{"compound": "monoclinic Hf₂TiN₃", "space_group": "No. 12", "method": "r2SCAN", "DOS within ~0.4 eV of EF [states/eV per atom]": 0.346}
{"compound": "trigonal W₂Ta₂S₃Te₃Se₂", "space_group": "No. 156", "system": "Bi replacing Ta (6-fold site), 25% Bi", "method": "r2SCAN", "DOS within ~0.4 eV of EF [states/eV per atom]": 0.428}
{"compound": "hexagonal AgAl", "space_group": "No. 187", "system": "(11-20)-oriented surface, 8.8 Å film", "method": "SevenNet-l3i5 (machine-learned potential)", "γ_surf [J/m2]": 0.89}
{"compound": "monoclinic La₂TaNbO₈", "space_group": "No. 5", "method": "MACE-MPA-0 (machine-learned potential)", "atomic volume [Å³/atom]": 14.2}
{"compound": "orthorhombic TiGeO₄", "space_group": "No. 65", "system": "(010)-oriented surface, 9.8 Å film", "method": "HSEsol", "ionization potential [eV]": 8.61}
{"compound": "eta-AuSn4", "space_group": "Ccce", "method": "SevenNet-0 (machine-learned potential)", "atomic volume [Å³/atom]": 26.5, "measured": "AuSn4 (Aea2): volume 24.84 Å³/atom (diffraction)"}
{"compound": "δ′-NbN", "space_group": "P63/mmc", "system": "(10-10) surface, 10.2 Å film", "method": "PET-MAD-S 1.6 (machine-learned potential)", "γ_surf [J/m2]": 2.35}
{"compound": "hexagonal InGaSe₂", "space_group": "No. 186", "method": "PBE+D3(BJ)", "lattice parameter along the a axis [Å]": 3.893, "c lattice constant [Å]": 16.41, "ρ_calc [g/cc]": 5.282, "mean nearest-neighbor separation [Å]": 2.571, "average spacing between adjacent layers [Å]": 8.204}
{"compound": "β-NaS", "space_group": "P63/mmc", "system": "Sb substituting for S, under +1% of biaxial strain in the (0001) plane, 1 in 16", "method": "HSE06", "calculated widest gap in the density of states around EF [eV]": 1.093, "calculated HOMO-LUMO gap [eV]": 0.000, "total spin magnetic moment of the cell [μB]": 1, "largest on-site spin moment [μB]": 0.304}
{"compound": "W2MoSi6", "space_group": "Fmmm", "system": "In substituting for Si (next to 3 Mo, 5 Si and 2 W), 1 in 18", "method": "PET-OMAD-S (machine-learned potential)", "energy of substitution [eV]": 2.26}
{"compound": "orthorhombic TaWC₂", "space_group": "No. 25", "system": "neutral missing Ta atom, 32-atom cell, from the pure elements", "method": "MACE-MPA-0 (machine-learned potential)", "defect formation enthalpy ΔHf [eV]": 4.62}
{"compound": "rhombohedral HfSiC₂", "space_group": "No. 160", "system": "(11-20)-oriented surface, 9.8 Å film", "method": "PBEsol", "electron affinity (EA) [eV]": 3.01}